r²SCAN shifted to the HSE06 gap run on CsNi(CN)2Cl (I4/mmm) finished: n(0) = 1.76, high-frequency dielectric constant = 3.09, n(589 nm) = 1.79, long-wavelength Δn = 0.053, birefringence at 589 nm = 0.030, Abbe number (νd) = 27
r²SCAN+rVV10 shifted to the HSE06 gap run on Bi2O2(TeO3) (Aem2, #39) finished: n(0) = 2.25, high-frequency dielectric constant = 5.06, n(589 nm) = 2.34, long-wavelength Δn = 0.047, birefringence at 589 nm = 0.056, Abbe number (νd) = 19 [observed: refractive index 2.35 (smirnite, at 589 nm, least principal value)]
r²SCAN shifted to the HSE06 gap run on Pb3Cd3(BO3)4 (P63/m, #176) finished: n(0) = 1.94, high-frequency dielectric constant = 3.76, n(589 nm) = 1.99, long-wavelength Δn = 0.009, birefringence at 589 nm = 0.013, Abbe number (νd) = 28
r²SCAN+U+rVV10 shifted to the HSE06 gap run on NiCo2O6 (C2/m, #12) finished: n(0) = 2.92, high-frequency dielectric constant = 8.51, n(589 nm) = 3.34, long-wavelength Δn = 0.722, birefringence at 589 nm = 0.923, direct-transition absorption onset at α = 1 × 10⁴ cm⁻¹ = 2.38 eV
r²SCAN+rVV10 shifted to the HSE06 gap run on Na6CaBr8 (Fm-3m, #225) finished: n(0) = 1.70, high-frequency dielectric constant = 2.89, n(589 nm) = 1.73, Abbe number (νd) = 36, direct-transition absorption onset at α = 1 × 10⁴ cm⁻¹ = 5.63 eV, theoretical absorption onset relative to the band gap = 0.01 eV
r²SCAN shifted to the HSE06 gap run on Li3Zn(CO3)(PO4) (P21, #4) finished: n(0) = 1.60, high-frequency dielectric constant = 2.57, n(589 nm) = 1.62, long-wavelength Δn = 0.072, birefringence at 589 nm = 0.074, Abbe number (νd) = 73
r²SCAN shifted to the HSE06 gap run on ZnSnF4 (C2/c, #15) finished: n(0) = 1.75, high-frequency dielectric constant = 3.07, n(589 nm) = 1.79, long-wavelength Δn = 0.014, birefringence at 589 nm = 0.013, Abbe number (νd) = 26
r²SCAN+rVV10 shifted to the HSE06 gap run on K2RuONI5 (Pnma, #62) finished: n(0) = 2.20, high-frequency dielectric constant = 4.84, n(589 nm) = 2.43, long-wavelength Δn = 0.094, birefringence at 589 nm = 0.155, direct-transition absorption onset at α = 1 × 10⁴ cm⁻¹ = 2.46 eV
r²SCAN shifted to the HSE06 gap run on NaZnF3 (Pnma) finished: n(0) = 1.44, high-frequency dielectric constant = 2.07, n(589 nm) = 1.45, long-wavelength Δn = 0.001, birefringence at 589 nm = 0.001, Abbe number (νd) = 91 [observed: refractive index 1.44 (powder, at 589 nm, grain immersion in white light)]
r²SCAN shifted to the HSE06 gap run on CdSiN2 (I-42d, #122) finished: n(0) = 2.22, high-frequency dielectric constant = 4.95, n(589 nm) = 2.29, long-wavelength Δn = 0.051, birefringence at 589 nm = 0.055, Abbe number (νd) = 26
r²SCAN shifted to the HSE06 gap run on LiYbF4 (I41/a, #88) finished: n(0) = 1.44, high-frequency dielectric constant = 2.07, n(589 nm) = 1.44, long-wavelength Δn = 0.011, birefringence at 589 nm = 0.012, Abbe number (νd) = 160
r²SCAN+rVV10 shifted to the HSE06 gap run on InBr2Cl (Cm, #8) finished: n(0) = 1.95, high-frequency dielectric constant = 3.78, n(589 nm) = 2.00, long-wavelength Δn = 0.037, birefringence at 589 nm = 0.042, Abbe number (νd) = 23
r²SCAN+rVV10 shifted to the HSE06 gap run on SrPb2(BO3)2 (P-3, #147) finished: n(0) = 1.85, high-frequency dielectric constant = 3.42, n(589 nm) = 1.90, long-wavelength Δn = 0.068, birefringence at 589 nm = 0.077, Abbe number (νd) = 25
r²SCAN+U shifted to the HSE06 gap run on defect antifluorite Li6CoO4 finished: n(0) = 1.71, high-frequency dielectric constant = 2.93, n(589 nm) = 1.74, long-wavelength Δn = 0.023, birefringence at 589 nm = 0.025, Abbe number (νd) = 36
r²SCAN shifted to the HSE06 gap run on Sr2Pb2SmCu3O8 (P4/mmm) finished: n(0) = 2.42, high-frequency dielectric constant = 5.84, n(589 nm) = 2.66, long-wavelength Δn = 0.160, birefringence at 589 nm = 0.255, direct-transition absorption onset at α = 1 × 10⁴ cm⁻¹ = 2.27 eV
r²SCAN shifted to the HSE06 gap run on Rb3HgZn2F9 (P-3m1, #164) finished: n(0) = 1.55, high-frequency dielectric constant = 2.42, n(589 nm) = 1.57, long-wavelength Δn = 0.003, birefringence at 589 nm = 0.003, Abbe number (νd) = 56